Computed values

Within PBE+D3(BJ), rock-salt BaSe is found to have a volume of 35.8 Å³/atom. In experiments on it, the volume is 35.94 Å³/atom (diffraction).
Within SevenNet-l3i5 (machine-learned potential), WC-type NbN is found to have an energy relative to the rocksalt structure of -211.0 meV/atom.
PdPtSbPb in P3m1, No. 156 was studied in PBE, where its formation energy equals -0.34 eV/atom.
ordered Sc0.5In0.5N in R-3m, No. 166 (uniaxial [0001] strain of -4.5%) was studied in MACE-MPA-0 (machine-learned potential) (remark: without LO-TO splitting), where its highest zone-center phonon equals 513 cm-1.
Within PBE, Nb4Mn2Si3Ge2 in Ibam, No. 72 is found to have a largest spin moment on one atom of 2.300 μB.
CrFeNi2P2 in P-62m (+3% biaxial strain in the (0001) plane) was studied in PBEsol, where its density of states within about 0.4 eV of the Fermi level equals 0.770 states/eV per atom, its spin polarisation near the Fermi level equals -23.30 % and its largest spin moment on one atom equals 2.148 μB.
Within r²SCAN, Al5AgMoW in P4/mmm, No. 123 (+3.6% equibiaxial strain in (100)) is found to have a volume of 15.9 Å³/atom.
Within MACE-MPA-0 (machine-learned potential), Ga2NAs in Cm, No. 8 (+1% equibiaxial strain in (001)) is found to have a volume of 17.4 Å³/atom.
Within PBEsol, GeTe in P6_3/mmc, No. 194 is found to have a bulk modulus of 54 GPa. In experiments on GeTe (R3m), the bulk modulus is 49.9 GPa.
Within PET-OMat-S (machine-learned potential), Zr5CN4 in R-3m, No. 166 (+1.6% biaxial strain parallel to (10-10), zero out-of-plane strain) is found to have an energy relative to the unstrained cell of 10.48 meV/atom and a mean in-plane stress, positive in tension of 8.215 GPa.
Within vdW-DF-cx, ZnGeO2 in Cmc2_1, No. 36 is found to have a formation energy of -1.42 eV/atom.
HgCd2S2Se in P3m1, No. 156 (+0.8% equibiaxial strain in (0001)) was studied in PBE, where its volume equals 27.7 Å³/atom.